Compound & Symmetry & Case & Method & Remark & Total magnetic moment per atom [μ_B/atom] & experiment \\
\hline
orthorhombic Ni$_2$Co$_2$PtHf & Imm2, #44 & 1 + 1 superlattice & GGA-PBEsol & - & 0.54 & - \\
FeReAu2Ga4 & P2/m & 2 + 2 superlattice & HSE & - & 0.27 & - \\
orthorhombic PbSnCo$_2$Mn$_2$Zr$_2$ & Pmn2$_1$, #31 & 2 + 2 superlattice & GGA-PBEsol & doubtful: the cells may be in different spin or electronic states, so their differences needn't come from the stated change & 0.38 & - \\
tetragonal Co$_3$MoNb$_2$Ti$_2$ & P4mm, #99 & 2 + 2 superlattice & GGA-PBEsol & - & 0.29 & - \\
Co2Ag & I4/mmm & - & WC & - & 1.07 & - \\
monoclinic VZn$_2$Se$_2$S$_2$ & C2, #5 & 1 + 1 superlattice & GGA-PBEsol & - & 0.14 & - \\
tetragonal Sn$_2$NiCdN$_4$ & I$\bar{4}$, #82 & 1 + 1 superlattice & GGA-PBEsol & - & 0.25 & - \\
tetragonal americium oxybromide & P4/nmm, #129 & - & LDA+U & - & 2.00 & - \\
tetragonal FeV$_2$ & I4/mmm, #139 & - & DFT-LDA & - & 0.03 & - \\
tetragonal Co$_4$Fe & I4/m, #87 & - & BLYP & - & 1.77 & Fe0.2Co0.8 (alloy): saturation moment per atom = 1.95 μB \\
K2RuI6 & Fm-3m & - & WC & - & 0.21 & - \\
orthorhombic Al$_5$Ru$_3$Co$_3$Ge & Cmmm, #65 & 2 + 2 superlattice & r²SCAN & - & 0.08 & - \\
SmOBr & P4/nmm & - & HSEsol & - & 1.67 & - \\
DyVO4 & I41/amd & - & GGA-PBEsol & - & 0.83 & - \\
MgMnMo2O8 & P2 & 1 + 1 superlattice & r2SCAN0 & - & 0.42 & - \\
Heusler Co$_2$FeSi & - & - & GGA-PBEsol & - & 1.30 & saturation moment per atom = 1.48 μB (full Heusler) \\
MgMnSe2 & P4/nmm & 2 + 2 superlattice & r²SCAN & not the ground state & 1.25 & - \\
orthorhombic Co$_2$YGe & Cmcm, #63 & - & r²SCAN & - & 0.24 & - \\
hexagonal Rh$_3$PuB$_2$ & P6/mmm, #191 & - & WC & - & 0.90 & - \\
Mn2CoRhZn4 & P4/mmm & 1 + 1 superlattice & AM05 & - & 1.02 & - \\
monoclinic AuNiIr$_3$ & P2/m, #10 & 1 + 1 superlattice & GGA-PBEsol & doubtful: two programs disagree under PBEsol & 0.06 & - \\
tetragonal U$_2$AsPS$_2$ & P4/nmm, #129 & 2 + 2 superlattice & GGA-PBEsol & - & 0.69 & - \\
tetragonal RuFeV$_2$Ta$_4$ & P4/mmm, #123 & 1 + 1 superlattice & TASK & - & 0.07 & - \\
monoclinic RhNiCs$_2$S$_4$ & P2/m, #10 & 3 + 3 superlattice & r2SCAN+rVV10 & - & 0.12 & - \\
inverse Heusler CoFe$_2$Si & - & - & r²SCAN & - & 1.30 & saturation moment per atom = 1.3 μB (polycrystal, 1.8 K, SQUID magnetometry) \\
monoclinic FeAlAgCuS$_4$ & P2, #3 & 2 + 2 superlattice & MVS & not the ground state & 0.62 & - \\
tetragonal RhCoZr$_4$ & P4/mmm, #123 & 1 + 1 superlattice & revTPSS & - & 0.15 & - \\
PrSCl & P4/nmm & - & GGA-PBEsol & - & 0.67 & - \\
Mn4FeCoNi2 & Pmmm & 1 + 1 superlattice & GGA-PBEsol & doubtful & 0.51 & - \\
orthorhombic PdCo$_4$ & Immm, #71 & - & GGA-PBEsol & - & 1.41 & - \\
monoclinic PtMnSe$_2$S$_2$ & Cm, #8 & 1 + 1 superlattice & HSE & - & 0.50 & - \\
paramontroseite VO2 & Pnma & - & r²SCAN & - & 0.33 & - \\